First-principles data

According to DFT (r2SCAN), diamond cubic Si (Fd-3m) has an incompressibility of 97 GPa. Experimentally, Si (Fd-3m) has a bulk modulus of 97.83 GPa (single crystal, from elastic constants).
According to LAK, MgO (Fm-3m) has an incompressibility of 171 GPa. In the lab, it shows a bulk modulus of 160 GPa (cubic).
According to MACE-MPA-0 (machine-learned potential), Al1 Ge2 Sn1 (Pmm2, orthorhombic) has an incompressibility of 64 GPa.
According to PET-OMat-S (machine-learned potential), Heusler LiNi2Sn has an incompressibility of 111 GPa.
At the PET-OMAD-S (machine-learned potential) level, magnesium metal (Fm-3m, cubic) shows an incompressibility of 41 GPa. As measured, Mg (P63/mmc) has a bulk modulus of 35.4 GPa (300 K).
According to MACE-MPA-0 (machine-learned potential), Cu2 Ga1 In1 O4 (P2/m, monoclinic) has an incompressibility of 129 GPa.
According to DFT (PBEsol), platinum (Fm-3m, cubic) (remark: doubtful) has an incompressibility of 291 GPa. In the lab, it shows a bulk modulus of 279 GPa.
At the SevenNet-l3i5 (machine-learned potential) level, Cs1 F6 Sn1 Tl1 (P3m1, trigonal) shows an incompressibility of 11 GPa.
At the PET-MAD-S 1.6 (machine-learned potential) level, L10 titanium monoaluminide shows an incompressibility of 114 GPa. In the lab, TiAl (γ, P4/mmm) shows a bulk modulus of 110 GPa (298 K).
At the MACE-MPA-0 (machine-learned potential) level, Ba1 Hf1 O6 Sn1 Sr1 (P42/mmc, tetragonal) shows an incompressibility of 145 GPa.
At the PET-OMat-S (machine-learned potential) level, Al2 Ga1 Sb3 (I-4m2, tetragonal) shows an incompressibility of 48 GPa.
According to PET-OMat-S (machine-learned potential), Co1 Cu1 Se2 (P3m1, trigonal) (remark: not the ground state) has an incompressibility of 57 GPa.
At the DFT (PBE) level, Pb1 S1 Se2 Zn2 (P-3m1, trigonal) shows an incompressibility of 64 GPa.
At the PET-OMat-S (machine-learned potential) level, HfSi3C2Ge2 (P3m1) shows an incompressibility of 103 GPa.
At the DFT (PBE) level, CdAs (P63/mmc) shows an incompressibility of 60 GPa.
At the SevenNet-0 (machine-learned potential) level, In1 Li1 O1 (P4/mmm, tetragonal) shows an incompressibility of 61 GPa.
At the MACE-MPA-0 (machine-learned potential) level, Sn3N4 (P31c) shows an incompressibility of 112 GPa. In the lab, Sn3N4 (γ, spinel, Fd-3m) shows a bulk modulus of 149 GPa (equation of state).
At the DFT (PBEsol) level, Pb2HfTiO6 (P4mm) shows an incompressibility of 124 GPa.
According to DFT-LDA, In1 N3 Sc2 (P-3m1, trigonal) has an incompressibility of 215 GPa.
According to PET-OMat-S+D3(BJ) (machine-learned potential), Al3 As2 In3 P4 (Cm, monoclinic) has an incompressibility of 71 GPa.
At the DFT (PBEsol) level, gamma-CuI (F-43m) shows an incompressibility of 48 GPa. In experiments on it, the bulk modulus is 35.5 GPa.
According to PBE+D3(BJ), tantalum(IV) selenide (Pa-3, cubic) has an incompressibility of 114 GPa. In the lab, TaSe2 (phase not stated) shows a bulk modulus of 44 GPa.
According to DFT (r2SCAN), rock-salt ScN (Fm-3m) has an incompressibility of 213 GPa. When it is measured, the bulk modulus is 221 GPa (powder, synchrotron XRD in a diamond anvil cell to 53.9 GPa).
At the Stillinger-Weber (force field) level, Cd1 Se2 Zn1 (P3m1, trigonal) shows an incompressibility of 60 GPa.
At the PET-OMat-S (machine-learned potential) level, Hf2Pd (I4/mmm) shows an incompressibility of 130 GPa.
According to MACE-MPA-0 (machine-learned potential), Al2 Ba1 (Fd-3m, cubic) has an incompressibility of 34 GPa.
At the MACE-MPA-0 (machine-learned potential) level, Co3 Pd1 (C2/m, monoclinic) shows an incompressibility of 180 GPa.
According to PET-OMat-S (machine-learned potential), tin(II) selenide (Fm-3m, cubic) (at the lattice parameters of CdSe) has an incompressibility of 102 GPa. Experiment gives unstrained SnSe (GeS-type orthorhombic (Phase I), Pnma) a bulk modulus of 39.8 GPa (powder, 300 K, EOS fit to synchrotron XRD P-V data).
At the PET-OMat-S (machine-learned potential) level, C2 Ge1 Mn6 Sn1 (P4/mmm, tetragonal) shows an incompressibility of 109 GPa.
At the PET-OMAD-S (machine-learned potential) level, zinc-blende GaSb (F-43m) shows an incompressibility of 48 GPa. As measured, it has a bulk modulus of 56.3 GPa (zincblende).
According to PET-MAD-S 1.6 (machine-learned potential), Ga1 In1 S3 (Cm, monoclinic) (remark: doubtful: it relaxed to a cell whose proportions differ from the given one's by over 8%) has an incompressibility of 46 GPa.
At the PET-MAD-S 1.6 (machine-learned potential) level, Bi1 Li3 O4 (Pmn21, orthorhombic) shows an incompressibility of 66 GPa.